{"formula": "C31H19N3", "sg": "Cc, monoclinic", "xc": "optB88-vdW", "computed minimum direct band gap [eV]": 2.239}
{"formula": "Cs2TlCl5", "sg": "I4mm, tetragonal", "xc": "DFT-HSE06", "computed minimum direct band gap [eV]": 3.699, "harmonic mean of the directional hole effective masses [mₑ]": 2.786}
{"formula": "C10H2F4O2Te", "sg": "P-1, triclinic", "xc": "DFT (LDA)", "computed minimum direct band gap [eV]": 2.344}
{"formula": "C2N2S", "sg": "Pbca, orthorhombic", "case": "+1% biaxial strain parallel to (100)", "xc": "GW (G0W0 from PBE)", "computed minimum direct band gap [eV]": 6.798}
{"formula": "C5H6IN3O2", "sg": "P212121, orthorhombic", "case": "at 0.5 GPa", "measured": "C5H6IN3O2 (P212121) at ambient pressure: optical gap = 2.53 eV (UV-Vis transmission cutoff)", "xc": "DFT (LDA)", "computed minimum direct band gap [eV]": 1.305}
{"formula": "C6H22Br4N2Sn", "sg": "P-1, triclinic", "xc": "rVV10", "computed minimum direct band gap [eV]": 3.634}
{"formula": "chalcopyrite CuGaSe2", "measured": "band gap = 1.7 eV (chalcopyrite)", "xc": "DFT-HSE06", "computed minimum direct band gap [eV]": 1.425, "median ħω of optical transitions [eV]": 5.894}
{"formula": "C10H16N2O8Pd", "sg": "P1, triclinic", "case": "at 1 GPa", "xc": "DFT-HSE06", "computed minimum direct band gap [eV]": 4.384}
{"formula": "MgBeZn4S6", "sg": "Cm, monoclinic", "xc": "EV93", "computed minimum direct band gap [eV]": 3.341}
{"formula": "AlNbO4", "sg": "P21212, orthorhombic", "case": "-0.5% biaxial strain parallel to (100)", "xc": "DFT-r2SCAN", "computed minimum direct band gap [eV]": 3.045}
{"formula": "CIAs", "sg": "Pmmn, orthorhombic", "xc": "DD-r2SCANH", "computed minimum direct band gap [eV]": 4.814}
{"formula": "Cu2PbGeS2Se2", "sg": "C2, monoclinic", "case": "using the Cu2CdGeS2Se2 cell parameters", "xc": "DFT-HSE06", "computed minimum direct band gap [eV]": 2.044}